Calculated properties

anti-Ruddlesden-Popper Ca4Sb2O (I4/mmm); diffusion Monte Carlo on cohesion (with LDA's fixed nodes, against r²SCAN+rVV10); correction by diffusion Monte Carlo to the cohesive energy: -0.37 eV per atom
Sr2CuGa2O7 (P-421m); r2SCAN; net magnetic moment: 0.00 μB/atom
triclinic NiVO3 (P-1); r²SCAN+U; formation energy: -1.97 eV/atom
tetragonal Sr3CrRh2O9 (P4/mmm); r2SCAN; density: 6.21 g/cm³; cohesive energy: 5.09 eV/atom; states at Fermi level: 0.585 per eV per atom
M-GdTaO4; r2SCAN; calculated least direct gap: 4.79 eV
Na2GeSi (C2/c); r2SCAN; density: 2.53 g/cm³; energy above competing phases: 2 meV/atom; cohesive energy: 2.81 eV/atom
monoclinic LiCrSi2O6 (C2/c), element: Li; r²SCAN+U; mean binding energy of the Li: 4.58 eV per atom; mean voltage for removing all the Li: 4.58 V; swelling with the Li, against the emptied crystal: 3.0 %; energy above rivals with all the Li removed: 115 meV per atom; mean voltage of taking out all its Li: 4.58 V
KErTe2 (R-3m); rev-vdW-DF2; volume: 34.5 Å³/atom; vs experiment: volume = 34.06 Å³/atom (diffraction)
cubic ordered Ba0.5Sr0.5MnO3 (Fm-3m); r2SCAN; net magnetic moment: 0.00 μB/atom
monoclinic CdSe2O5 (C2/c); PBE; volume: 16.5 Å³/atom; vs experiment: volume = 14.89 Å³/atom (298 K, diffraction)
tetragonal MnTa2O6 (P4_2/mnm); PBE; net magnetic moment: 0.00 μB/atom
tetragonal CaHgF4 (I4_1/amd); r²SCAN+rVV10; shear modulus: 31 GPa; Young's modulus: 85 GPa
cubic CeNi2 (Fd-3m); PBE; net magnetic moment: 0.00 μB/atom
NaTl2GaF6 (Fm-3m); HSE06; volume: 15.5 Å³/atom
tetragonal HfMn3Rh4 (P4/mmm); r2SCAN; largest atomic moment: 3.96 μB; magnetisation: 1.34 T; size of the spin polarisation at Fermi level: 50 %; lead of parallel spins over the best other order: 24 meV per magnetic atom
rhombohedral SnSb2Te4 (R-3m); vdW-DF3-opt2; formation energy: -0.17 eV/atom; vs experiment: formation enthalpy = -143.6 kJ/mol (298 K, EMF measurements)
monoclinic Y2O3; PBE; calculated least direct gap: 4.22 eV; vs experiment: Y2O3 (bixbyite, Ia-3): band gap = 5.5 eV
cubic AcPdBi (F-43m); r2SCAN; volume: 30.0 Å³/atom
monoclinic VP2O7 (P2_1/m); PBE; density: 3.58 g/cm³; energy above competing phases: 234 meV/atom; cohesive energy: 5.39 eV/atom
tetragonal HfGeTe (P4/nmm); HSE06; calculated band gap: 0.00 eV
orthorhombic Ag2MgF4 (Cmmm); HSE06; formation energy: -2.17 eV/atom
3R-AgNiO2 (R-3m); PBE; bulk modulus: 146 GPa
MgIrB (P6222); PBEsol; net magnetic moment: 0.00 μB/atom
Cr2SbO6 (P42/mnm); PBE; largest atomic moment: 2.04 μB; magnetisation: 0.61 T; size of the spin polarisation at Fermi level: 100 %; lead of parallel spins over the best other order: 9 meV per magnetic atom